1. WMoGeSi3 [Amm2], (010) surface, 9.1 Å film: PBE+rVV10L (remark: doubtful: it includes the strain energy of another functional's geometry) specific surface energy 2.38 J/m2
2. wurtzite MgS [P63mc]: r2SCAN a-axis lattice constant 4.022 angstrom, c lattice constant 6.444 angstrom, ρ 2.073 g/cm^3, average nearest-neighbor distance ⟨dNN⟩ 2.446 angstrom, shortest interatomic distance 2.446 angstrom [measured: MgS (cubic, Fm-3m): density = 2.68 g/cm³ (298 K)]
3. InAlO₃ [R3m], Ge_In, 25% Ge-doped: LDA theoretical widest gap in the density of states around EF 2.014 eV, theoretical energy separation between the highest filled and lowest empty states 0.000 eV
4. BaSrHf₂O₆ [Cmmm]: PBE heat of formation -3.32 eV atom⁻¹
5. rock-salt ScBi [Fm-3m], (001) surface, 8.9 Å film: BLYP E_vac − EF 3.50 eV
6. SnO2 [P63/mmc]: LDA atomic volume 27.2 Å³/atom [measured: SnO2 (P42/mnm): volume = 11.92 Å³/atom (diffraction)]
7. Hg₂STe [P6₃mc], neutral v_S, cell size N_atoms = 32: PBE0 theoretical widest gap in the density of states around EF 0.706 eV, theoretical energy separation between the highest filled and lowest empty states 0.706 eV
8. Hf2CoNi3Si4 [Cm], (010) surface, 7.4 Å film: r2SCAN (remark: doubtful: the cells may differ in a second way, such as a distortion that only some of them made, so their differences needn't come from the stated change) E_vac − EF 4.56 eV
9. La₁₀Sn₆ICl [P-31m]: r2SCAN heat of formation -1.13 eV atom⁻¹
10. rock-salt lithium bromide [Fm-3m], Mn_Li, 12.5% Mn-doped: PBE (remark: doubtful: the moment doesn't fit the electron count, so bands are partly filled on this k-mesh) total magnetization of the cell 4.281 Bohr magnetons, maximum local spin moment 3.713 Bohr magnetons
11. Sr₂HfZrO₆ [I4/m]: LDA theoretical direct gap Eg,dir 3.829 eV
12. BeZn₂S₂Te [Imm2]: PBEsol theoretical direct gap Eg,dir 1.456 eV